Computed values

According to MACE-MPA-0 (machine-learned potential), Ca4Ni4Cd [C2/m, no. 12] has a ΔE_f of -0.18 eV atom⁻¹. At the Stillinger-Weber (force field) level, ordered CdS0.25Te0.75 [P3m1, no. 156] shows an elastic constant C44 of 21.18 GPa, a Poisson's ratio (Voigt–Reuss–Hill average) of 0.287, a speed of sound (longitudinal, polycrystalline) of 3.688 km s⁻¹, a transverse wave speed c_T in a polycrystalline solid of 2.015 km s⁻¹ and a Debye temperature from elastic constants of 211.8 K. According to DFT (r2SCAN), HgIn4Sb4Se [R3m, no. 160] has a ΔE_f of -0.25 eV atom⁻¹. According to HSE03, RuIr3 [Pm-3m] (on the lattice of FeIr3) has a calculated E_g of 0.00 eV. At the DFT (PBEsol) level, Ni7Sn [Fm-3m, no. 225] (under an applied pressure of 1.5 GPa) shows an electronic density of states near the Fermi level (within about 0.2 eV) of 1.410 states/eV per atom, a spin polarisation in the vicinity of the Fermi level of -59.16 % and a largest atomic spin magnetic moment of 0.541 Bohr magnetons. According to LAK, AgIn2Br7 [R-3m] has an electronic density of states near the Fermi level (within about 0.2 eV) of 0.304 states/eV per atom. At the DFT (PBEsol) level, Cr7Ru [I4/mmm] shows a volume per atom of 11.5 A^3/atom. At the N12 level, CsCl-type iron monosilicide (-1% [001] uniaxial strain) shows an electronic density of states near the Fermi level (within about 0.2 eV) of 0.386 states/eV per atom, an E_strain of 1.474 meV/atom and a stress along the uniaxial loading direction (positive for tension) of -4.074 GPa. According to r²SCAN+D3(BJ), C16H6F4N2O2 [P21/c] (at 4 GPa) (remark: without LO-TO splitting) has a maximum zone-center phonon frequency (no LO-TO splitting) of 3414 cm-1. At the DFT (PBEsol) level, Mg2TiO4 (magnesium orthotitanate) [Imma, no. 74] ((010)-plane biaxial strain: -1.6%) (remark: doubtful) shows a hole effective mass (harmonic mean over directions) of 2.047 mₑ. According to SevenNet-l3i5 (machine-learned potential), LiYbAg2Sb2 [P-3m1] (+3% biaxial strain in the (0001) plane) has an E_strain of 10.74 meV/atom and a ⟨σ_∥⟩ (tension positive) of 2.396 GPa. According to rev-vdW-DF2, Sb2AsS2 [C2/m] has a volume per atom of 24.2 A^3/atom. In the lab, it shows a volume of 24.04 Å³/atom (diffraction). At the DFT (r2SCAN) level, Zr3TiN [Pm-3m, no. 221] shows a crystal density of 6.120 g/cc, an average nearest-neighbor distance ⟨d_NN⟩ of 2.436 angstrom, a unit cell dimension a of 4.499 angstrom and an average of the 6 shortest interatomic distances from the N site of 2.249 angstrom. At the r²SCAN+SOC level, HfRuGe [P-62m, no. 189] shows an electronic density of states near the Fermi level (within about 0.2 eV) of 0.378 states/eV per atom. According to DFT (PBEsol), Sr2CaO2I2 [C2/m, no. 12] has a static dielectric constant of 9.5. According to DFT (PBEsol), Zr3Pd3Al2Ga [Amm2, no. 38] (Amm2 configuration, 50% heteroatomic pairs) has a reflectance (589 nm) of 58.30 %, a 589 nm refractive index of 3.575, an extinction coefficient at 589 nm of 3.655, a 193 nm refractive index of 1.382 and an extinction coefficient at 193 nm of 2.076.